DFT results

GGA-PBEsol predicts that ordered Hg0.5Mg0.5S [P3m1] has a hole mass (harmonic mean over directions) of 0.300 m_e, a shear modulus (Hill average) of 16.14 GPa, a Young's modulus (Hill average) of 44.36 GPa, an elastic constant C11 of 82.85 GPa and an elastic constant C12 of 51.69 GPa. r²SCAN predicts that CaPdCuGe2 [I-4m2] has a resistivity times mean free path, ρλ (along c) of 10.00 10⁻¹⁶ Ω m². PET-OMat-S (machine-learned potential) predicts that LaAgPdIn [R3m] (remark: without LO-TO splitting) has a top optical phonon of 155 cm-1. GGA-PBEsol predicts that CsNaSeF6 [P312] (-2% equibiaxial strain in (0001)) has a computed band gap of 4.6 eV. GAM predicts that Pd2AgZn [Fm-3m] has a computed band gap of 0.0 eV. HSE06 gives Au2CdSiTe4 [I-42m] a volume of 31 Å³/atom. MACE-MPA-0 (machine-learned potential) predicts that LiAgPb2Br6 [R3] has an elastic constant C44 of 5.65 GPa, a Poisson's ratio (Hill average) of 0.381, a longitudinal speed of sound in a polycrystal of 2.311 km/s, a transverse speed of sound in a polycrystal of 1.014 km/s and an elastic Debye temperature of 107.4 K. r²SCAN gives Bi2O2S [Pnnm] (at 16 GPa) a lattice constant a of 3.700 Å, a lattice constant b of 11.39 Å, a lattice constant c of 3.700 Å, a density of 10.27 g/cm³, a mean distance to the nearest neighbour of 2.406 Å and a shortest distance from S to its first shell of neighbours of 3.055 Å. In experiments on Bi2O2S (Pnnm), a = 3.874 Å (X-ray diffraction, on the paper's own axes). rev-vdW-DF2 gives KTlO [R-3m] an energy of formation of -0.9 eV/atom. MACE-MPA-0 (machine-learned potential) predicts that SnPbHgO2Cl2 [Cm] has a volume of 23 Å³/atom. PET-OMAD-S (machine-learned potential) gives In2Al2NP3 [Amm2] a volume of 20 Å³/atom. HSE12s predicts that C15 NbCo2 [Fd-3m] (remark: without LO-TO splitting) has a top optical phonon of 427 cm-1. GGA-PBEsol gives K4NiP2S8 [P-1] (remark: without LO-TO splitting) a top optical phonon of 583 cm-1. HSE06 gives Y2TiNbGe2 [P-4m2] a density of states within about 0.2 eV of the Fermi level of 0.382 states/eV per atom, a spin polarisation near the Fermi level of 51.89 % and a largest spin moment on one atom of 0.397 μB. HSE06 predicts that Si5C [P3m1] (+1.6% biaxial strain in the (0001) plane, other dimensions held) has a lowest optical phonon at the zone centre (negative if imaginary) of 111.1 cm⁻¹. r²SCAN predicts that CaFeF6 [R-3] (remark: doubtful: two programs disagree under PBEsol) has a volume of 14 Å³/atom.